Task: estimate the DFT (r2SCAN) result for PbMg4SeTe4 in I4/mmm, tetragonal (under 2 GPa).
Answer: change in volume -3.626 %

Task: estimate the rev-vdW-DF2 result for LaYFe2Ge2Si4 in Amm2 (on the lattice of LaYRu2Ge2Si4).
Answer: density of states within about 0.2 eV of the Fermi level 0.469 states/eV per atom

Task: estimate the hybrid DFT (HSE06) result for Zr3BC3 in P4/mmm, tetragonal.
Answer: calculated band gap 0.0 eV

Task: estimate the hybrid DFT (HSE06) result for La3NiAl5 in P-62m, hexagonal.
Answer: lowest optical phonon at the zone centre (negative if imaginary) 97.33 cm⁻¹

Q: What does DFT (r2SCAN) give for LaCuO3 in R-3c, rhombohedral (+2.4% uniaxial deformation along [0001])?
A: The lattice constant a is 5.446 Å, the lattice constant c is 13.49 Å, the density is 7.201 g/cm³, the mean distance to the nearest neighbour is 2.054 Å, the shortest distance from Cu to its first shell of neighbours is 1.948 Å and the longest distance from Cu to its first shell of neighbours is 1.948 Å.
In the lab, unstrained LaCuO3 (R-3c) shows a = 5.499, c = 13.217 Å (diffraction).

Task: estimate the DFT (PBEsol) result for Na2SrSiO4 in I-42m, tetragonal.
Answer: static dielectric constant 20

Q: What does DD-RSH-CAM give for TeBiI in P3m1, trigonal?
A: The calculated smallest direct gap is 1.774 eV.
Experimentally, TeBiI (P-3m1) has a band gap of 0.38 eV.

Q: What does DFT (PBEsol) give for Mg5SSe4 in I4/mmm (+0.75% biaxial strain in the (001) plane)?
A: The volume is 20 Å³ per atom.

Q: What does optB88-vdW give for vulcanite copper(II) telluride (ε_biax = +4.5% in the (001) plane) (remark: without LO-TO splitting)?
A: The highest zone-center phonon frequency is 181 cm⁻¹.

Q: What does DFT (r2SCAN) give for AlGa2PAs2 in I-4m2, tetragonal (+1% uniaxial deformation along [100]) (remark: without LO-TO splitting)?
A: The highest zone-center phonon frequency is 392 cm⁻¹.

Q: What does DFT (PBEsol) give for Cu2CdSiSSe3 in Cm, monoclinic?
A: The lowest optical phonon at the zone centre (negative if imaginary) is 46.70 cm⁻¹.

Task: estimate the PET-OMat-S (machine-learned potential) result for cubic BAs in F-43m (+1% biaxial strain in the (110) plane) (remark: without LO-TO splitting).
Answer: highest zone-center phonon frequency 681 cm⁻¹
Experiment gives unstrained BAs (zinc blende, F-43m) a highest zone-centre phonon of 698 cm⁻¹ (single crystal, 294 K, Raman spectroscopy).